Mg2B (R-3m) by r2SCAN, from the Fermi surface -> mean plasma frequency 5.86 eV
CuBSeS (Cc) by r2SCAN+rVV10 -> formation energy -0.32 eV per atom
Ce11O20 (P-1), (1-20) surface plane by r²SCAN -> work function 3.71 eV
YCuTe2 (P3m1), temperature: 300 by r2SCAN+rVV10 -> lattice thermal conductivity along c at 300 K by the Boltzmann equation in r2SCAN 3.26 W/(m K)
Ti3Ru4Si (P4/mmm) by phonons alone in PBEsol, at 300 K -> mean free path of electrons at 300 K 33.9 nm
ordered InSe0.5S0.5 (P3m1) by HSE -> computed band gap 1.01 eV
LiInSn2Se6 (Cc) by HSEsol -> static dielectric constant 9.2
TlCuTiSe3 (Cmcm) by HSE -> formation energy -0.82 eV per atom
In5Bi2Te (Fmm2) by r²SCAN -> net magnetic moment 0.00 μB per atom
Al2WO6 (P42/mnm), temperature: 300, grain: 20, mass of: W, mass: 96.0 by Boltzmann equation in the hybrid HSE06, with W's mass set to 96 -> mean lattice thermal conductivity at 300 K by the Boltzmann equation in HSE06, with one element's mass changed 14.52 W/(m K), lattice thermal conductivity in its best direction at 300 K by the Boltzmann equation in HSE06, with one element's mass changed 15.25 W/(m K), lattice thermal conductivity in its worst direction at 300 K by the Boltzmann equation in HSE06, with one element's mass changed 13.08 W/(m K), ratio of the best direction's lattice thermal conductivity to the worst's at 300 K by the Boltzmann equation in HSE06, with one element's mass changed 1.17, mean lattice thermal conductivity with one isotope of each element at 300 K by the Boltzmann equation in HSE06, with one element's mass changed 14.60 W/(m K), mean width of the phonons, as a share of their frequency, at 300 K by the Boltzmann equation in HSE06, with one element's mass changed 1.60 %
ErMn6Sn6 (P6/mmm) by r²SCAN -> formation energy -0.18 eV per atom
TlY5Te5 (Cm) by r²SCAN -> volume 32.1 Å³ per atom
AgIn3As2Se2 (P-4m2) by r2SCAN+rVV10 -> density 5.66 g/cm³, energy above competing phases 11 meV/atom, cohesive energy 3.25 eV/atom
YBiV2O8 (I-4m2) by r²SCAN -> volume 13.8 Å³ per atom
NiPdTe (Pnma) by r²SCAN -> volume 16.6 Å³ per atom
InAsTe3 (P2_1/m), (001) surface plane by r2SCAN+rVV10 -> work function 5.27 eV
Li2SrBr4 (Pnma) by r²SCAN -> density 3.90 g/cm³, energy above competing phases 28 meV/atom, cohesive energy 3.47 eV/atom
Zr2WSi2 (P4/mbm), (111) surface by r²SCAN -> surface energy 2.33 J/m²
Ac3AlS6 (Cmc21) by a photodiode's simulation (drift-diffusion, with HSE06's gap and AMSET on r2SCAN's bands) -> bandwidth-efficiency product 0.00 GHz
Pd2AsTe (P-6m2), start: PBEsol by G0W0@PBEsol -> lifetime of electrons at 2 eV by G0W0 from PBEsol 4.9 fs, inelastic mean free path of electrons at 2 eV by G0W0 from PBEsol 2.8 nm, lifetime of holes at 2 eV by G0W0 from PBEsol 7.8 fs, inelastic mean free path of holes at 2 eV by G0W0 from PBEsol 2.1 nm, inelastic mean free path of electrons at 5 eV by G0W0 from PBEsol 2.1 nm
ordered Ga1.5Al0.5O3 (P-1) by HSE -> net magnetic moment 0.00 μB per atom
Hg4BeIn2Te8 (I-4m2) by perturbation theory (r2SCAN) -> electronic permittivity, as AMSET was given it 10.5
Mg3Se2S (Cc), (101) surface plane by r²SCAN -> surface energy 0.58 J/m²
Mg2ZrIn4 (I4/mmm) by r²SCAN -> redness a* less yellowness b* 0.9
NiAs-type IrSn, (20-21) surface plane by r²SCAN -> surface energy 1.55 J/m²
MgSb2O6 (P-31m) by HSE -> computed least direct gap 4.31 eV [measured: MgSb2O6 (P42/mnm): band gap = 4.05 eV (powder, UV-vis diffuse reflectance)]
Zr4Zn2O (C2/m), (31-1) surface plane by GGA-PBEsol -> work function 3.85 eV
Rh8Zn5B4 (Cmmm), (100) surface plane by r²SCAN -> surface energy 1.78 J/m²
Ca3(BO3)2 (R-3c) by r²SCAN -> lattice thermal conductivity in r2SCAN at 300 K in the best direction 2.12 W/(m K)
Ra2MgO3 (Immm) by HSE -> computed least direct gap 2.68 eV
Na2Nb4O11 (R-3c) by r2SCANh -> computed band gap 4.00 eV [measured: Na2Nb4O11 (C2/c): band gap = 3.6 eV (powder)]
Cr2VTe4 (C2/m) by r2SCAN+rVV10 -> density 6.43 g/cm³, energy above competing phases 3 meV/atom, cohesive energy 3.71 eV/atom, states at Fermi level 0.37 per eV per atom